| Crystal | Space group | Case | experiment | Functional | Remark | Result |
|---|---|---|---|---|---|---|
| orthorhombic NiGe | Pnma | (001) surface, 5.7 Å film | - | r²SCAN | - | surface energy 1.50 J/m2 |
| Zn4ZrP2As2 | P4/mmm, no. 123 | arsenic-site germanium (GeAs) (8-fold site), dopant: Ge, 25% | - | r²SCAN | - | density of states within about 0.4 eV of the Fermi level 0.189 states/eV per atom |
| cobalt (Co) | - | (111) slab, thickness ≈ 10 Å, Pt substituted for the outermost Co | - | LDA | - | density of states at the Fermi level 0.962 states/eV per atom; spin polarisation near the Fermi level -63.68 %; largest spin moment on one atom 1.726 μB |
| HgP4 | P21/c, no. 14 | phosphorus-site selenium (SeP) (next to 2 P), 1 out of 24 | - | PET-MAD-S 1.6 (machine-learned potential) | - | substitution energy 0.52 eV |
| Al4SnSiO10 | Amm2, no. 38 | - | - | LDA | - | mean electron mass 0.55 m_e |
| Hf2Se3S3 | Pm | sheet, 1 layer | - | vdW-DF-C09 | doubtful | electron affinity 5.39 eV |
| (001)-oriented rock-salt yttrium monoselenide surface | Fm-3m, no. 225 | 17.1 Å slab | - | optB86b-vdW | - | density of states within about 0.2 eV of the Fermi level 0.466 states/eV per atom |
| Na4AgCl5 | Immm | Se substituting for Cl (site 2 of 3), 1 in 15 | - | PBE | - | substitution energy 2.34 eV |
| indium monosulfide (InS) | - | atomically thin sheet | - | PBE | - | electron affinity 4.66 eV |
| Heusler ZrCo2Sn | Fm-3m | - | - | PBEsol | doubtful | spin polarisation near the Fermi level 43.13 % |
| δ′-Ti2N | I41/amd | (110) surface, 5.8 Å film | - | LDA | doubtful: it includes the strain energy of another functional's geometry | surface energy 3.33 J/m2 |
| Cu2CdSnO4 | P312, no. 149 | neutral vacancy on the oxygen sublattice (VO) (3-fold site), 24-site supercell | - | r²SCAN | doubtful: the average over energy may be far from the value at the Fermi level itself, and can even change the other way | density of states within about 0.4 eV of the Fermi level 0.123 states/eV per atom |
| Cs4PBr | R-3m | neutral Br vacancy, 24-atom cell | - | PBE | - | density of states within about 0.4 eV of the Fermi level 0.332 states/eV per atom |
| ThPt2Si2 | Immm, no. 71 | neutral nitrogen interstitial (N_i), -1.2% biaxial (100) strain, 25-atom supercell, elemental reference states | - | PBEsol | - | defect formation energy 0.85 eV |
| NiRuSi4 | P4/mmm | - | - | PBE | - | volume 14.3 Å³/atom |
| Ta2Nb4N3 | C2/m, no. 12 | - | - | PBEsol | - | volume 13.2 Å³/atom |
| ZrTiSi2 | Pmc21, no. 26 | zirconium-site niobium (NbZr) (site 2 of 2), dopant: Nb, 25% | - | r²SCAN | - | density of states within about 0.4 eV of the Fermi level 0.367 states/eV per atom |
| MoSeTe | Pm | sheet, 2 layers | - | LDA | - | cleavage energy 0.17 J/m2 |
| TiGeSi2N4O2 | P1 | - | - | PBE | - | mean distance from Ti to its 4 nearest neighbours 1.889 Å |
| Sc2TaNbO8 | P2 | neutral O vacancy (site 3 of 4), 24-atom cell | - | PBE | - | mean outward shift of the defect site's first shell of neighbours 0.022 Å; largest shift of a host atom 0.078 Å |
| L11 PtPd | R-3m | (11-20) surface, 7.0 Å film | - | PBE | - | density of states within about 0.2 eV of the Fermi level 1.913 states/eV per atom |
| WSiC2 | P63mc, no. 186 | neutral silicon self-interstitial (Si_i), 32-site supercell | - | PBEsol | - | largest shift of a host atom 0.711 Å |
| PtFe | C2/m | neutral Pt vacancy, 32-atom cell | - | r²SCAN | - | density of states within about 0.4 eV of the Fermi level 0.809 states/eV per atom; spin polarisation near the Fermi level -60.65 %; net spin moment of the cell 53.94 μB; largest spin moment on one atom 3.229 μB |
| (100)-oriented theta-Al2Cu surface | I4/mcm, no. 140 | 12.2 Å slab | - | PBE | - | density of states within about 0.2 eV of the Fermi level 0.414 states/eV per atom |
| Cu2InScO4 | P-3m1 | (11-20) surface, 8.1 Å film | - | HSE06 | - | theoretical smallest direct gap 1.760 eV |
| alpha-tin(II) selenide | - | atomically thin sheet, 1 monolayer | SnSe (orthorhombic (GeS-type, Pnma)): electron affinity = 4.03 eV ((100) face, photoemission plus optical absorption) | rev-vdW-DF2 | - | electron affinity 3.56 eV |
| quartz-type germanium oxide | - | - | volume = 13.54 Å³/atom (298 K, diffraction) | PBE | - | volume 14.4 Å³/atom |
| silver(I) sulfide (Ag2S) | P43212, no. 96 | - | Ag2S (P21/c): volume = 18.93 Å³/atom (diffraction) | r²SCAN | - | volume 20.1 Å³/atom |
| (010)-oriented TiMoPt2Ni2 surface | Cm, no. 8 | 5.5 Å slab | - | PBEsol | - | mean distance to the nearest neighbour 2.457 Å; distance between the film's outermost nuclei 4.298 Å; shortest distance between two atoms 2.393 Å |
| SrNi2Ge2 | I4/mmm, no. 139 | - | - | r²SCAN | - | density of states within about 0.2 eV of the Fermi level 0.590 states/eV per atom |
| Ru2Al3 | I4/mmm | (001) surface, 14.3 Å film | - | optB86b-vdW | - | work function 3.43 eV |
| NaCl | - | (110) film, about 8 Å thick | - | PBE+rVV10L | - | electron affinity 2.13 eV |